First-principles data

ordered Ga0.25Al0.75N (P-4m2, No. 115), -1.2% biaxial strain in the (001) plane by DFT (PBEsol) → calculated minimum direct energy gap 3.291 eV [expt.: Ga0.25Al0.75N (alloy, wurtzite, P63mc): band gap = 5.25 eV (film, 300 K, deep-UV photoluminescence)]
Sc2GaN3 (Pmmn, No. 59), on the lattice of Sc2AlN3 by B1WC → calculated bandgap energy 1.74 eV
Nb3B4 (Immm, No. 71) by hybrid DFT (HSE06) → average volume per atom 10.3 Å³/atom [expt.: volume = 10.97 Å³/atom (diffraction)]
CdPb3SSeTe2 (Cm, No. 8) by vdW-DF2 (remark: doubtful) → electron band mass 0.33 m_e
CaGeP2 (I-42d, No. 122) by GW (G0W0 from r2SCAN) → calculated minimum direct energy gap 2.364 eV
GaAlN2 (Pmc21), -3% biaxial strain in the (001) plane by DD-RSH-CAM → calculated bandgap energy 5.18 eV
Ba3InO (Pm-3m, No. 221), +3% biaxial strain in the (001) plane by SevenNet-l3i5 (machine-learned potential) → average volume per atom 35.6 Å³/atom
GaAlO3 (Cm, No. 8) by DFT (r2SCAN) → mean first-shell distance at the O site 1.844 angstrom
NbP2 (Immm, No. 71) by vdW-DF → average volume per atom 17.2 Å³/atom
TiPd2Sn (I4/mmm, No. 139) by DFT (r2SCAN) → lowest optical phonon frequency at Γ (imaginary shown as negative) 104.1 cm⁻¹
Zn4In3HgAl4 (I4mm, No. 107) by r2SCAN+D3(BJ) → mixing energy relative to ZnInAl and ZnHgAl in the P4/nmm structure 0.963 meV per atom
ordered In0.5Ga0.5Se (P-1, No. 2) by DFT (r2SCAN) → formation energy -0.58 eV/atom
Hf2N2Se (Immm, No. 71) by DFT (PBEsol) → bulk elastic modulus 137 GPa
ZrAl2 (P6/mmm), -3% uniaxial strain along [1-100] by DFT (PBEsol) (remark: doubtful) → elastic strain energy 9.509 meV per atom
AuInTe2 (R3m) by PBEsol+D3(BJ) → density of states within about 0.2 eV of the Fermi energy 0.219 states/eV per atom, ⟨vF⟩ 4.706 10⁵ m/s
GaNbO4 (I-4, No. 82) by DFT (PBEsol) (remark: doubtful) → electron band mass 0.89 m_e
AsPTe3 (Cm, No. 8) by HSE06+D3(BJ) (remark: doubtful) → directionally averaged hole effective mass (harmonic mean) 0.122 m_e
A15 Ta3Au (Pm-3n, No. 223), +0.5% biaxial strain in the (001) plane by r2SCAN+SOC → density of states within about 0.2 eV of the Fermi energy 1.287 states/eV per atom, elastic strain energy 1.256 meV per atom, avg. in-plane stress (+ = tension) 2.305 GPa
BaSrNb2O6 (Fm-3m, No. 225), at 10 GPa by DFT (r2SCAN) → density of states within about 0.2 eV of the Fermi energy 0.228 states/eV per atom
Fe8Co2AlSn (I4/mmm) by r2SCAN+rVV10 → net magnetic moment μ 2.03 μB/atom
Ba2PtH4 (I4/mmm, No. 139) by mBEEF → electron band mass 0.55 m_e
Zr3N2 (R-3m, No. 166), +1.2% uniaxial strain along [1-100] by DFT (r2SCAN) → density of states within about 0.2 eV of the Fermi energy 0.423 states/eV per atom, elastic strain energy 1.994 meV per atom, σ (uniaxial, tension positive) 3.715 GPa
Cu2InAlS4 (I-42m) by DFT (PBEsol) → bulk elastic modulus 84 GPa
BaMnCoP2 (I-4m2, No. 119) by DFT (r2SCAN) (remark: doubtful: the cells may be in different spin or electronic states, so their differences needn't come from the stated change) → density of states within about 0.4 eV of the Fermi energy 0.587 states/eV per atom
CaAg2Se4 (I41/a, No. 88) by TM (remark: doubtful: the average over energy may be far from the value at the Fermi level itself, and can even change the other way) → density of states within about 0.4 eV of the Fermi energy 0.324 states/eV per atom
graphite (C) (P63/mmc, No. 194), +1.2% shear strain between [11-20] and [0001] by GFN1-xTB (tight binding) (remark: doubtful: the differences between the cells may be largely numerical noise or rounding; without LO-TO splitting) → top zone-centre optical mode 1511 cm⁻¹ [expt.: unstrained C (graphite, P63/mmc): highest zone-centre phonon = 1588 cm⁻¹ (E1u infrared-active mode, infrared spectroscopy)]
Pt7Ni2 (P-31m, No. 162) by PBEsol+SOC → net magnetic moment μ 0.32 μB/atom
Na2CdOTe (P4/mmm, No. 123) by DFT (PBEsol) (remark: without LO-TO splitting) → top zone-centre optical mode 376 cm⁻¹
Mg2Hg3STe4 (R3m, No. 160) by SCAN (remark: doubtful: it includes the strain energy of another functional's geometry) → formation energy -0.46 eV/atom
CaSeO4 (I-4, No. 82) by DFT (PBEsol) → formation energy -1.62 eV/atom [expt.: CaSeO4 (phase not stated): formation enthalpy = -1120 kJ/mol, or -1.935 eV/atom]
HfTaCu (P4/nmm) by hybrid DFT (HSE06) → formation energy -0.06 eV/atom
NbAgCo3Ni (R3m, No. 160) by MACE-MPA-0 (machine-learned potential) → formation energy -0.02 eV/atom